r²SCAN+rVV10 predicts that the (11-20) surface plane of KScSe<sub>2</sub> (space group R-3m) (5.9 Å thick film) has a VBM depth below vacuum of 4.5 eV. PBEsol predicts that a freestanding sheet of ordered HfS<sub>1.4</sub>Se<sub>0.6</sub> (space group Cm) (2-layer slab) has a VBM depth below vacuum of 6.0 eV. PBEsol+D3(BJ) predicts that a (001) slab of RbAgS<sub>3</sub> (approximately 10 Å thick, indexed in the ordered unit cell, with Te on the outermost S sites) has a VBM depth below vacuum of 4.8 eV. HISS predicts that the monoclinic Pb₃SSeTe(110) surface (space group C2/m) (12.4 Å thick) has a VBM depth below vacuum of 5.1 eV. MS1 predicts that the (1 0 0) surface plane of TaVO<sub>5</sub> (space group P4/n) (3.4 Å thick film) (remark: doubtful: the cell's symmetry or starting geometry may have kept it from a lower structure) has a VBM depth below vacuum of 6.7 eV. PBEsol predicts that the (0 1 0) surface plane of Cd<sub>3</sub>Hg<sub>2</sub>S<sub>2</sub>Te<sub>3</sub> (space group Cm) (4.4 Å thick film) has a VBM depth below vacuum of 5.4 eV. HISS gives a sheet of SnBiSbTe4 (space group P2/m) (1 layer) a VBM depth below vacuum of 5.3 eV. PBEsol gives the (0 1 0) surface plane of KAuCdS<sub>2</sub> (space group P2/c) (10.7 Å thick film) a VBM depth below vacuum of 5.0 eV. PBEsol gives the (100) surface of CsSrCl3 (space group P4/mbm) (15.5 Å film) a VBM depth below vacuum of 6.8 eV. r2SCAN gives I on the Te site (site 2 of 2) in a sheet of Mo<sub>5</sub>S<sub>7</sub>SeTe<sub>2</sub> (16.7% I substitution) (remark: doubtful) a VBM depth below vacuum of 4.6 eV. r²SCAN+D3(BJ)-ATM gives a sheet of Hf2Pt2S3Se5 (remark: doubtful) a VBM depth below vacuum of 5.8 eV. r2SCAN predicts that the (11-20) surface of KZnP (space group P63/mmc) (6.1 Å film) has a VBM depth below vacuum of 4.1 eV. PBEsol predicts that the (0 1 0) surface plane of Rb<sub>2</sub>SrSn<sub>2</sub>Se<sub>4</sub> (space group C2/m) (6.3 Å thick film) has a VBM depth below vacuum of 4.4 eV. LDA predicts that the (0 1 0) surface plane of bismuth vanadate (BiVO<sub>4</sub>) (space group Pbcn) (5.9 Å thick film) has a VBM depth below vacuum of 7.8 eV. PBEsol predicts that the (1 0 0) surface plane of SrGeOSe<sub>2</sub> (space group P2<sub>1</sub>2<sub>1</sub>2<sub>1</sub>) (9.3 Å thick film) has a VBM depth below vacuum of 5.4 eV. r2SCAN gives the (11-20) surface plane of HgPbO<sub>3</sub> (space group R-3) (11.6 Å thick film) a VBM depth below vacuum of 6.7 eV. r2SCAN predicts that the (11-20) surface plane of CdGaSbSe (space group R3m) (19.4 Å thick film) has a VBM depth below vacuum of 5.1 eV. optB88-vdW predicts that the (11-20) surface of CsSrBiBr6 (space group P312) (15.3 Å film) has a VBM depth below vacuum of 6.6 eV. sX-LDA gives the (1 0 0) surface plane of magnesium titanate (MgTiO<sub>3</sub>) (space group P-1) (10.0 Å thick film) a VBM depth below vacuum of 6.9 eV. vdW-DF2 predicts that the (0 1 0) surface plane of ordered AgTe<sub>0.5</sub>S<sub>1.5</sub> (space group Cc) (17.0 Å thick film) has a VBM depth below vacuum of 5.5 eV. r2SCAN predicts that the (1 0 0) surface plane of AlB<sub>5</sub>N<sub>6</sub> (space group C2) (4.0 Å thick film) has a VBM depth below vacuum of 6.7 eV. HSE06 predicts that the (0 1 0) surface plane of InGa<sub>2</sub>AlO<sub>6</sub> (space group C2/c) (9.0 Å thick film) has a VBM depth below vacuum of 7.7 eV. HSE06+D3 predicts that a sheet of HfPt2S3Se3 (space group Cm) (3 layers) (remark: doubtful) has a VBM depth below vacuum of 6.1 eV. PBEsol gives the monoclinic KAuCl₂(100) surface (space group C2/m) (8.1 Å thick) a VBM depth below vacuum of 6.4 eV. HSE06 predicts that the (11-20) surface plane of FrOsF<sub>6</sub> (space group R-3) (12.1 Å thick film) has a VBM depth below vacuum of 8.5 eV. PBEsol predicts that the (010) surface of sigma-Ni2P2O7 (space group P21/c) (14.7 Å film) (remark: not the ground state) has a VBM depth below vacuum of 6.5 eV. HSE06 gives the (11-20) surface of NbW2AlN4 (space group P3m1) (4.5 Å film) a VBM depth below vacuum of 3.5 eV. HSE06 predicts that the (10-11) surface plane of Ag<sub>2</sub>Cr<sub>2</sub>TiSe<sub>6</sub> (space group P-31m) (8.3 Å thick film) has a VBM depth below vacuum of 6.0 eV. PBEsol gives the (100) surface of SrTiO3 (space group P21/m) (21.5 Å film) a VBM depth below vacuum of 5.5 eV. In experiments on SrTiO3 (cubic perovskite, Pm-3m), the ionisation energy is 7.5 eV ((001) face, photoelectron spectroscopy). r²SCAN+rVV10 gives the (1 1 0) surface plane of calcium molybdate (CaMoO<sub>4</sub>) (space group I4<sub>1</sub>/amd) (10.4 Å thick film) a VBM depth below vacuum of 8.0 eV. N12 gives the (100) surface of Rb3AuSn4 (space group Pmmn) (17.7 Å film) a VBM depth below vacuum of 2.7 eV. r²SCAN+D3(BJ) gives a freestanding sheet of ordered HfS<sub>0.5</sub>Se<sub>1.5</sub> (space group Pmn2<sub>1</sub>) (3-layer slab) (remark: doubtful) a VBM depth below vacuum of 5.8 eV.